When ZnGeP2 (I-42d) is measured, a = 5.465 Å. When chalcopyrite ZnGeP2 in I-42d is calculated with rVV10, the lattice parameter a is 5.525 Å and the cell length c is 10.902 Å.
When As2Te3 (C2/m) is measured, the cohesive energy is 2.64 eV per atom (heats of formation). When α-As2Te3 in C2/m is calculated with DFT-r2SCAN, the cohesion energy is 2.51 eV per atom.
Experimentally, SrSe (Fm-3m) has a zone-centre TO phonon of 141 cm⁻¹. When NaCl-type strontium selenide is calculated with revPBE+D3, the Γ-point TO mode frequency is 141 cm-1.
We ran DFT-r2SCAN on alpha-gallium telluride and found that its cohesion energy is 3.00 eV per atom.
In the lab, LiInTe2 (I-42d) shows a band gap of 1.5 eV (tetragonal, direct). When chalcopyrite lithium indium telluride is calculated with rVV10, the calculated min. direct gap is 1.18 eV.
As measured, EuO (Fm-3m) has a C44 of 54.2 GPa (single crystal, 78 K, ultrasonic velocities). When cubic europium monoxide in Fm3̄m is calculated with optB86b-vdW, the c33 is 230 GPa, the c44 is 55.6 GPa and the c66 is 55.6 GPa.
Measurements on EuS (Fm-3m) find an optical gap of 1.65 eV. We ran HSE06+D3 on rock-salt europium(II) sulfide and found that its calculated band gap is 0.4 eV.
When monoclinic Cl7 Nb3 Se5 in P2₁/m is calculated with revPBE (remark: it relaxed far from the starting structure), the lattice parameter a is 11.027 Å, the unit-cell parameter b is 12.746 Å, the cell length c is 9.739 Å and the unit cell parameter beta is 97.12 °.
We ran DFT-r2SCAN on beta-lithium gallate (remark: of the electrons alone, at long wavelengths) and found that its optical birefringence is 0.0314.
We ran vdW-DF-cx on LaIn3 in Pm-3m and found that its average volume per atom is 26 Å^3/atom.
In experiments on Mo3Si (Pm-3n), a = 4.89 Å. We ran revPBE+D3 on Cr3Si-type trimolybdenum silicide and found that its lattice parameter a is 4.829 Å.
In the lab, Fe3Al (Fm-3m) shows a C44 of 138 GPa (sound velocities). We ran PBE+D3 on D03 triiron aluminide and found that its c33 is 232 GPa, its c44 is 156 GPa and its c66 is 156 GPa.
We ran revPBE+D3 on monoclinic Eu1 K1 S4 Si1 in P2₁ and found that its enthalpy of formation is -1.4 eV per atom.
We ran LAK on orthorhombic Cd1 Cs2 Ge3 S8 in P2₁2₁2₁ and found that its enthalpy of formation is -0.9 eV per atom.
In experiments on ZrGeTe4 (Cmc21), the volume is 29.04 Å³/atom (150 K, diffraction). We ran PBE+D3 on ZrGeTe4 in Cmc21 and found that its average volume per atom is 28 Å^3/atom.
In the lab, Ba1 Na1 O9 P3 (P212121) shows a volume of 14.02 Å³/atom (diffraction). We ran LAK on orthorhombic Ba1 Na1 O9 P3 in P2₁2₁2₁ and found that its average volume per atom is 14 Å^3/atom.
Experiment gives Bi (R-3m) a = 4.546, c = 11.862 Å (hexagonal axes, 298 K, asymmetric X-ray film method). We ran vdW-DF2 on α-bismuth and found that its lattice parameter a is 4.711 Å and its cell length c is 13.163 Å.
Measurements on ZnS (F-43m) find a shear modulus of 31.5 GPa (295 K, Voigt-Reuss-Hill average of measured elastic constants), a Young's modulus of 75 GPa (zincblende), a Poisson's ratio of 0.29 (sphalerite, CVD material), a C11 of 107.9 GPa (cubic, single crystal, 298 K) and a C12 of 65 GPa (cubic, single crystal). When zinc-blende ZnS in F-43m is calculated with AM05, the isotropic shear modulus is 35.6 GPa, the isotropic Young's modulus is 92.2 GPa, the Poisson's ratio of a randomly oriented polycrystal is 0.296, the c11 is 105 GPa, the c12 is 60.8 GPa and the c13 is 60.8 GPa.
In experiments on Co2MnGe (Fm-3m), the ordered moment is 0.75 μB (for Co, spin moment, neutron scattering) and the ordered moment is 3.61 μB (for Mn, spin moment, neutron scattering). We ran revPBE on L21 Co₂MnGe and found that its site-resolved spin magnetic moment of Co is 1.02 μ_B and its site-resolved spin magnetic moment of Mn is 3.02 μ_B.
We ran r2SCAN+rVV10, corrected for spin-orbit coupling on perite (PbBiO₂Cl) and found that its enthalpy of formation is -1.4 eV per atom.
When hexagonal perovskite Ba₅Nb₄O₁₅ is calculated with HSEsol, the enthalpy of formation is -3.1 eV per atom.
Measurements on SmScO3 (Pnma) find an optical gap of 5.55 eV (from extrapolating the direct absorption edge, at an unstated temperature, by spectroscopic ellipsometry, on a film). When perovskite samarium scandate (single point on the r2SCAN geometry) is calculated with DFT-HSE06 (remark: 4f levels left out), the calculated band gap is 6.2 eV.
When anatase titanium dioxide is calculated with B3LYP, the highest zone-center phonon frequency with LO-TO splitting is 862 cm-1.
In the lab, ScPt3 (Pm-3m) shows a formation enthalpy of -380 kJ/mol. We ran DFT-PBEsol on L12 ScPt₃ and found that its enthalpy of formation is -1.1 eV per atom.
In the lab, CoCl2 (R-3m) shows a volume of 21.09 Å³/atom (diffraction). When CdCl2-type CoCl2 in R-3m is calculated with r2SCAN+D3 (remark: D3 may have made this false), the average volume per atom is 21 Å^3/atom.
When anti-NiAs-type chromium monohydride is calculated with PBE+D3, the magnetization M is 0.0 μB per atom.
We ran G0W0 from r2SCAN on vacancy-ordered double perovskite rubidium hexabromostannate in Fm3̄m (r2SCAN+rVV10 optimized structure) and found that its calculated min. direct gap is 3.51 eV.
When orthorhombic Se5 Th2 in Pbcn is calculated with r2SCAN-L, the enthalpy of formation is -1.7 eV per atom.
When PbMoO4 (I41/a) is measured, the shear modulus is 24 GPa, the Young's modulus is 66 GPa, the Poisson's ratio is 0.35, the C11 is 109 GPa (wulfenite, 298 K), the C12 is 63.2 GPa (experiment of Gabrielyan 1975) and the C13 is 52.8 GPa (experiment of Coquin 1971). We ran LAK on wulfenite (lead molybdate) and found that its isotropic shear modulus is 25.0 GPa, its isotropic Young's modulus is 67.6 GPa, its Poisson's ratio of a randomly oriented polycrystal is 0.351, its c11 is 110 GPa, its c12 is 72.1 GPa and its c13 is 56.5 GPa.
When monoclinic K2 S5 Sn2 in C2/c is calculated with BEEF-vdW, the average volume per atom is 28 Å^3/atom.
In the lab, NbNi3 (Pmmn) shows a formation enthalpy of -127.2 kJ/mol (powder, calorimetry). When NbNi3 in Pmmn is calculated with r2SCAN+D4, the enthalpy of formation is -0.3 eV per atom.
When Fe2O3 (R-3c) is measured, the shear modulus is 91 GPa, the Young's modulus is 228 GPa (298 K), the Poisson's ratio is 0.28 (hematite, isotropic polycrystalline average) and the C11 is 355.9 GPa (single crystal, 298 K, ultrasonic). We ran revPBE+D3 on α-iron(III) oxide and found that its isotropic shear modulus is 70.9 GPa, its isotropic Young's modulus is 187 GPa, its Poisson's ratio of a randomly oriented polycrystal is 0.319, its c11 is 285 GPa, its c12 is 135 GPa and its c13 is 113 GPa.